Task: estimate the WC result for RbAu3S2 in C2/m (remark: doubtful: it includes the strain energy of another functional's geometry).
Answer: formation energy from the elements -0.26 eV/atom

Q: What does PBEsol give for MnSO4 in Cmcm (-2.4% biaxial strain in the (001) plane)?
A: The largest local spin magnetic moment μ_spin is 4.075 μ_B, the elastic strain energy is 5.806 meV atom⁻¹ and the average in-plane normal stress (+ tensile, − compressive) is -3.241 GPa.
Experiment gives unstrained MnSO4 (orthorhombic, Cmcm) an ordered moment of 4.8 μB (for Mn, 4.2 K).

Task: estimate the r2SCAN result for NaRhF6 in R-3 (+0.5% biaxial strain in the (0001) plane).
Answer: net magnetization 0.25 μB per atom

Q: What does HSEsol give for Cs3MoO3H3 in R3 (on the lattice of Cs3MoO3F3)?
A: The calculated energy band gap is 3.86 eV.

Task: estimate the r²SCAN+D3(BJ) result for trigonal SiSe2 (silicon(IV) selenide) in P-3m1 (in the SiS2 lattice).
Answer: second-order elastic constant C33 106.8 GPa, second-order elastic constant C44 19.40 GPa and Poisson's ratio (Voigt–Reuss–Hill average) 0.277

Q: What does PBEsol give for monoclinic AsLi3SSe3 in Cm?
A: The mean atomic volume is 22.4 A^3/atom.

Task: estimate the LAK result for orthorhombic Al3Ti2W in Cmmm (remark: doubtful: it includes the strain energy of another functional's geometry).
Answer: formation energy from the elements -0.31 eV/atom

Q: What does PBEsol give for monoclinic CdK4Sn2Zn in C2/m (C2/m-ordered, unlike-pair fraction 33%)?
A: The mean atomic volume is 35.5 A^3/atom.

Q: What does HSE06 give for Mg2LuTaO6 in R3?
A: The electron band mass is 1.94 mₑ.

Q: What does PBEsol give for rhombohedral LaNbP2 in R-3m (remark: without LO-TO splitting)?
A: The highest Γ-point phonon frequency is 345 1/cm.

Q: What does r²SCAN+rVV10 give for HfZrTiWS8 in P2/m?
A: The mean distance between the tungsten site and the 6 closest atoms is 2.451 angstrom.

Q: What does PBEsol give for orthorhombic Fe2Sn3V in Cmmm?
A: The formation energy from the elements is -0.03 eV/atom.

Q: What does PET-OMat-S (machine-learned potential) give for triclinic GeP8Sn3Sr8 in P1?
A: The modulus of rigidity (Hill average) is 20.97 GPa, the Hill Young's modulus E_H is 53.11 GPa, the Poisson's ratio (Voigt–Reuss–Hill average) is 0.266, the polycrystalline longitudinal sound velocity is 4.009 km s⁻¹, the polycrystalline shear wave velocity is 2.264 km s⁻¹ and the θ_D from elastic constants is 247.0 K.

Task: estimate the r²SCAN+D3(BJ) result for triclinic C14H16Cl2N2O6 in P-1 (under biaxial strain of +2.4% in the (100) plane).
Answer: unit-cell parameter a 4.844 angstrom, b 7.345 angstrom, c-axis lattice parameter 12.07 angstrom, mass per unit volume 1.624 g cm⁻³, mean distance to the closest neighbouring atom 1.161 angstrom and min. C–1NN distance 1.086 angstrom
Experiment gives C14H16Cl2N2O6 (P-1) a = 4.966, b = 7.477, c = 11.845 Å (single crystal, 180 K, single-crystal X-ray diffraction, on the paper's own axes).

Task: estimate the B3LYP result for β-GaSe in P63/mmc (+1% uniaxial strain along [0001], other dimensions held).
Answer: calculated minimum direct energy gap 2.268 eV and median photon energy hν for optical transitions 5.935 eV
In experiments on unstrained GaSe (P63/mmc), the smallest direct gap is 1.97 eV (powder, diffuse reflectance).

Q: What does r2SCAN give for a sheet of SnMgSSe (+0.75% biaxial strain in its plane) (remark: doubtful)?
A: The electron affinity is 4.13 eV.

Task: estimate the WC result for tetragonal AlLa2O6V in P4/mmm (remark: doubtful: it includes the strain energy of another functional's geometry).
Answer: formation energy from the elements -3.17 eV/atom

Q: What does HSE06 give for hexagonal TiS (titanium(II) sulfide) in P-6m2?
A: The mean atomic volume is 14.4 A^3/atom.
Experimentally, TiS (R-3m) has a volume of 14.86 Å³/atom (diffraction).

Q: What does SevenNet-0 (machine-learned potential) give for trigonal Ag3Ni6PdSn2 in P-3m1 (remark: without LO-TO splitting)?
A: The highest Γ-point phonon frequency is 199 1/cm.

Task: estimate the PET-OMat-S (machine-learned potential) result for orthorhombic GaTi2 in Cmcm.
Answer: mean atomic volume 16.3 A^3/atom
In experiments on GaTi2 (P63/mmc), the volume is 16.15 Å³/atom (diffraction).

Task: estimate the Stillinger-Weber (force field) result for Zn2Cd2SSe2Te in Amm2.
Answer: mean atomic volume 25.8 A^3/atom

Task: estimate the r2SCAN result for tetragonal BiInSe2 in P4/mmm.
Answer: mass per unit volume 7.325 g cm⁻³, mean distance to the closest neighbouring atom 2.989 angstrom, unit-cell parameter a 4.274 angstrom, c-axis lattice parameter 5.979 angstrom and mean distance between the bismuth site and the 6 closest atoms 3.011 angstrom

Q: What does AM05 give for cubic MoNb in Pm-3m ([110] axis strained uniaxially by -3%) (remark: without LO-TO splitting)?
A: The highest Γ-point phonon frequency is 268 1/cm.

Task: estimate the r2SCAN result for hexagonal AsLu2Te in P63/mmc.
Answer: bulk modulus K 79 GPa